Computed values

formula, space group, system, functional, remark, result, experimental value
NbSe2IBr, "P-1, #2", "atomically thin sheet, 1-layer", rVV10, -, conduction-band effective mass 0.88 m_0, -
ordered Hf0.75Zr0.25Se0.75Te1.25, "P3m1, #156", "iodine replacing tellurium (site 1 of 5), 1/20 substitution", r2SCAN, -, mean density of states in a window of roughly ±0.4 eV centred on EF 0.242 states/eV per atom, -
PbI2, -, "tin replacing lead in a sheet, 1/12 substitution", HISS, -, conduction band minimum below the vacuum level 3.82 eV, -
Ta2RuAl3, P63/mmc, -, HSEsol+SOC, -, mean density of states in a window of roughly ±0.4 eV centred on EF 0.482 states/eV per atom, -
PbKBr3, "Cmcm, #63", -, r2SCAN, -, bulk modulus B 20 GPa, -
CuKO2, "Cmcm, #63", "(100) face, 4.5 Å slab", r²SCAN+D3(BJ)-ATM, -, computed minimum direct energy gap 1.703 eV, -
ZnPdRhMg, "F-43m, #216", "(110) face, 8.6 Å slab", HISS+SOC, -, computed band-gap energy 0.00 eV, -
Bi2S2Se, Immm, "(010) surface, 11.1 Å film", PET-MAD-S 1.6+D3(BJ) (machine-learned potential), -, specific surface energy 0.29 J/m², -
MoLuN3, "R3c, #161", -, LDA, -, conduction-band effective mass 0.57 m_0, -
Cd2SeTe, Pmm2, "neutral Cd vacancy (site 5 of 6), 24-atom cell", r2SCAN, -, average outward movement of the atoms coordinating the defect site -0.266 Å; largest displacement of a host atom 0.271 Å, -
Bi2Se2Te, "R3m, #160", "atomically thin sheet, thickness of 2 layers", HISS, -, computed band-gap energy 0.99 eV, "bulk Bi2Se2Te (alloy, R-3m): band gap 0.25 eV (ARPES at 10-80 K)"
Ta4SrO11, "P6322, #182", "antimony replacing tantalum (site 1 of 2), 1/8 substitution", optPBE-vdW, -, ΔE_sub 5.55 eV, -
Hf2MnRh, -, "(110) film, about 9 Å thick", r2SCAN, -, computed band-gap energy 0.00 eV, -
Cu3K2Ge5O14, "P-1, #2", "lead replacing germanium (site 3 of 3), 1/5 substitution", PBEsol+D3(BJ), doubtful, M_tot per cell 0.000 μ_B; highest spin magnetic moment among all atomic sites 0.000 μ_B, -
Ag2V3S6Te, P-62m, "Zn substituting for Ag, 1 in 6", r2SCAN, -, length of lattice vector a 5.532 Å; c lattice constant 7.990 Å; mean distance between the dopant and its 2 nearest neighbours 2.486 Å; change in cell volume per atom -0.545 %, -
AlCu4Ti3, "Pmm2, #25", "germanium replacing aluminum, 1/4 substitution", HSE06, -, mean density of states in a window of roughly ±0.4 eV centred on EF 0.416 states/eV per atom, -
gamma-MoNa2O4, -, "vanadium replacing molybdenum, 1/4 substitution", HSE06, -, computed maximum bandgap in the neighbourhood of the Fermi energy 4.171 eV; computed HOMO-LUMO gap 1.059 eV; M_tot per cell 1 μ_B; highest spin magnetic moment among all atomic sites 0.267 μ_B, "undoped MoNa2O4 (Fd-3m): optical gap 4.57 eV (absorption edge from [F(R)hv]^2 plot, UV-Vis diffuse reflectance)"
B-type Sc2O3, -, -, r²SCAN0, -, computed maximum bandgap in the neighbourhood of the Fermi energy 6.397 eV; computed HOMO-LUMO gap 6.397 eV, Sc2O3 (Ia-3): band gap 6.3 eV
Sn2Si4C5Ge, "P2, #3", "neutral silicon self-interstitial, 24-atom supercell", HISS+SOC, -, computed maximum bandgap in the neighbourhood of the Fermi energy 0.651 eV; computed HOMO-LUMO gap 0.651 eV, -
TlRbCsSb, "Imm2, #44", -, PET-OMat-S (machine-learned potential), -, mean atomic volume 45.5 Å³ per atom, -
Au2SbF8, "C2/m, #12", "atomically thin sheet, 1-layer", rev-vdW-DF2, -, mean density of states in a window of roughly ±0.2 eV centred on EF 0.057 states/eV per atom, -
Fe2Si, "P-3m1, #164", "osmium replacing iron (next to 8 Fe), 1/24 substitution", LDA, doubtful: it includes the strain energy of another functional's geometry, ΔE_sub 3.57 eV, -
InPt2Np2, "P4/mbm, #127", "(100) face, 3.8 Å slab", vdW-DF2, not the ground state, net spin moment 1.68 μB/atom, -
HfNbO4, P-421m, "P substituting for O (next to 2 Hf and 1 Nb), 1 in 16", SOGGA, doubtful: it includes the strain energy of another functional's geometry, ΔE_sub 6.40 eV, -